Crystal, Space group, System, measured, Theory, Result
orthorhombic ordered Mg₀.₅Cd₀.₅S₀.₅Se₀.₅, No. 25, "Se-site N (N_Se) (site 1 of 3), substitution level 1/6", -, PBEsol, "lattice parameter along the a axis 4.137 Å; unit-cell parameter b 4.136 Å; c-axis lattice parameter 16.84 Å; ⟨dNN⟩ (dopant site, 4-fold coordination) 2.004 Å; relative change in mean atomic volume -5.490 %"
cubic Ag₂O, No. 224, "O-site N (N_O), substitution level 1/8", -, PBE, "lattice parameter along the a axis 4.794 Å; ⟨dNN⟩ (dopant site, 4-fold coordination) 2.017 Å; relative change in mean atomic volume -1.172 %"
rhombohedral ordered Ga₀.₅Al₀.₅P, No. 160, -, -, r²SCAN, lattice parameter along the a axis 3.852 Å; c-axis lattice parameter 19.35 Å
monoclinic AlInGa₄P₄As₂, No. 8, -, -, PBEsol, lattice parameter along the a axis 6.838 Å; unit-cell parameter b 11.86 Å; c-axis lattice parameter 6.837 Å
chalcopyrite MgGeP₂, -, -, "MgGeP2 (sphalerite, F-43m): density 2.92 g/cm³ (298 K, X-ray)", r²SCAN, lattice parameter along the a axis 5.757 Å; c-axis lattice parameter 10.62 Å; D_calc 3.000 g cm⁻³; mean nearest-neighbour distance 2.382 Å; minimum interatomic distance 2.331 Å
InGa, Pm-3m, -, -, PBEsol, lattice parameter along the a axis 3.531 Å
skutterudite CoP₃, -, "Co-site Ir (Ir_Co), substitution level 1/8", -, PBE, "lattice parameter along the a axis 7.770 Å; ⟨dNN⟩ (dopant site, 6-fold coordination) 2.330 Å; relative change in mean atomic volume 2.031 %"
NbVC, P3m1, -, -, r²SCAN, lattice parameter along the a axis 3.018 Å; c-axis lattice parameter 4.754 Å; D_calc 6.901 g cm⁻³; mean nearest-neighbour distance 2.092 Å; minimum interatomic distance 2.045 Å
Cs2P3, Fmmm, -, "a = 9.438, b = 9.972, c = 14.999 Å (diffraction, on the paper's own axes)", PBEsol, lattice parameter along the a axis 9.356 Å; unit-cell parameter b 9.893 Å; c-axis lattice parameter 15.00 Å
Si4N4SeO, Cm, -, -, PBEsol, lattice parameter along the a axis 5.478 Å; unit-cell parameter b 9.624 Å; c-axis lattice parameter 4.837 Å
monoclinic SnSi₅Ge₆, No. 6, "Si-site Al (Al_Si) (site 4 of 5), substitution level 1/10", -, r²SCAN, "lattice parameter along the a axis 6.937 Å; unit-cell parameter b 3.981 Å; c-axis lattice parameter 9.816 Å; ⟨dNN⟩ (dopant site, 4-fold coordination) 2.451 Å; relative change in mean atomic volume 0.818 %"
monoclinic In₂Al₂P₃Bi, No. 6, -, -, r²SCAN, lattice parameter along the a axis 5.916 Å; unit-cell parameter b 4.169 Å; c-axis lattice parameter 8.308 Å
trigonal ordered Sn₀.₂Si₀.₈C, No. 156, -, -, PBEsol, lattice parameter along the a axis 3.174 Å; c-axis lattice parameter 13.06 Å
spinel CdIn₂O₄, No. 227, -, "a = 9.167 Å (spinel), density 6.92 g/cm³ (spinel, powder)", PBEsol, lattice parameter along the a axis 9.209 Å; D_calc 6.908 g cm⁻³; mean nearest-neighbour distance 2.191 Å; average distance from Cd to its 4 nearest neighbors 2.200 Å
Sr3LaSi8, R32, "Ge substituting for Si (site 1 of 2), 1 in 16", -, r²SCAN, "lattice parameter along the a axis 9.244 Å; c-axis lattice parameter 11.32 Å; ⟨dNN⟩ (dopant site, 3-fold coordination) 2.463 Å; relative change in mean atomic volume 0.613 %"
laurionite-type HPbOBr, -, -, "a = 7.384, b = 4.089, c = 10.01 Å (Guinier powder X-ray diffraction, on the paper's own axes)", r²SCAN, lattice parameter along the a axis 7.433 Å; unit-cell parameter b 4.105 Å; c-axis lattice parameter 10.08 Å
half-Heusler TiPtGe, F-43m, -, "a = 5.935 Å (powder, diffraction)", PBE, lattice parameter along the a axis 5.988 Å; D_calc 9.763 g cm⁻³; mean nearest-neighbour distance 2.593 Å; minimum interatomic distance 2.593 Å
ilmenite-type ZnSnO3, "R-3, No. 148", "boron on the zinc site, 1 of 8 replaced", -, PBEsol, "lattice parameter along the a axis 5.308 Å; c-axis lattice parameter 14.22 Å; ⟨dNN⟩ (dopant site, 6-fold coordination) 2.199 Å; relative change in mean atomic volume 0.999 %"
Cu2Al3, P-3m1, "In substituting for Cu, 1 in 12", -, r²SCAN, "lattice parameter along the a axis 4.135 Å; c-axis lattice parameter 5.117 Å; ⟨dNN⟩ (dopant site, 11-fold coordination) 2.818 Å; relative change in mean atomic volume 4.292 %"
CuPt-ordered In₀.₅Ga₀.₅Sb, No. 160, -, -, PBE, lattice parameter along the a axis 4.544 Å; c-axis lattice parameter 22.35 Å
GeSi3O8, C2, -, -, PBEsol, lattice parameter along the a axis 7.072 Å; unit-cell parameter b 7.064 Å
trigonal ordered LaI₁.₅Br₁.₅, No. 143, -, -, PBEsol, lattice parameter along the a axis 8.283 Å; c-axis lattice parameter 4.538 Å
tetragonal BaZnAsF, No. 129, -, "a = 4.238, c = 9.528 Å (tetragonal ZrCuSiAs-type, 300 K, powder XRD)", r²SCAN, lattice parameter along the a axis 4.232 Å; c-axis lattice parameter 9.560 Å
SnSSe, -, sheet, -, PBEsol, lattice parameter along the a axis 3.723 Å; unit-cell parameter b 19.31 Å; mean nearest-neighbour distance 2.609 Å; thickness t measured between outermost atomic centres 3.229 Å; average distance from Sn to its 6 nearest neighbors 2.637 Å
rhombohedral ordered Si₀.₅Ge₀.₂₅Sn₀.₂₅, No. 160, -, -, PBEsol, lattice parameter along the a axis 4.064 Å; c-axis lattice parameter 20.11 Å; D_calc 4.288 g cm⁻³; mean nearest-neighbour distance 2.446 Å; minimum pair distance r_min (H atoms omitted) 2.389 Å
tetragonal ordered Ge₀.₅Si₀.₅O₂, No. 113, "Ge-site Al (Al_Ge), substitution level 1/4", -, LDA, "lattice parameter along the a axis 4.263 Å; c-axis lattice parameter 5.543 Å; ⟨dNN⟩ (dopant site, 6-fold coordination) 1.869 Å; relative change in mean atomic volume -0.477 %"
CrReO4, P-43m, "N substituting for O, 6.25% N", -, r²SCAN, "lattice parameter along the a axis 4.358 Å; ⟨dNN⟩ (dopant site, 2-fold coordination) 1.828 Å; relative change in mean atomic volume -1.207 %"
rhombohedral InAs, No. 166, "In-site Sn (Sn_In), 25% Sn-doped, under +0.8% (111) epitaxial strain", -, PBEsol, "lattice parameter along the a axis 4.030 Å; c-axis lattice parameter 9.755 Å; ⟨dNN⟩ (dopant site, 6-fold coordination) 2.839 Å; relative change in mean atomic volume 0.504 %"
Ba2NbZrO6, P4/mmm, "Ag substituting for Ba, 1 in 8", -, PBEsol, "lattice parameter along the a axis 4.125 Å; c-axis lattice parameter 8.246 Å; ⟨dNN⟩ (dopant site, 12-fold coordination) 2.981 Å; relative change in mean atomic volume -0.906 %"
cubic CuAg₃Cl₄, No. 215, "Cu-site Zn (Zn_Cu), substitution level 1/4", -, PBE, "lattice parameter along the a axis 5.921 Å; ⟨dNN⟩ (dopant site, 4-fold coordination) 2.336 Å; relative change in mean atomic volume 1.681 %"
hexagonal HfMoN₂, No. 187, -, -, PBEsol, lattice parameter along the a axis 2.975 Å; c-axis lattice parameter 5.516 Å
hexagonal ordered W₀.₅Mo₀.₅SSe, No. 187, -, -, rev-vdW-DF2, lattice parameter along the a axis 3.231 Å; c-axis lattice parameter 12.73 Å; D_calc 7.238 g cm⁻³; mean nearest-neighbour distance 2.478 Å; average distance from W to its 6 nearest neighbors 2.430 Å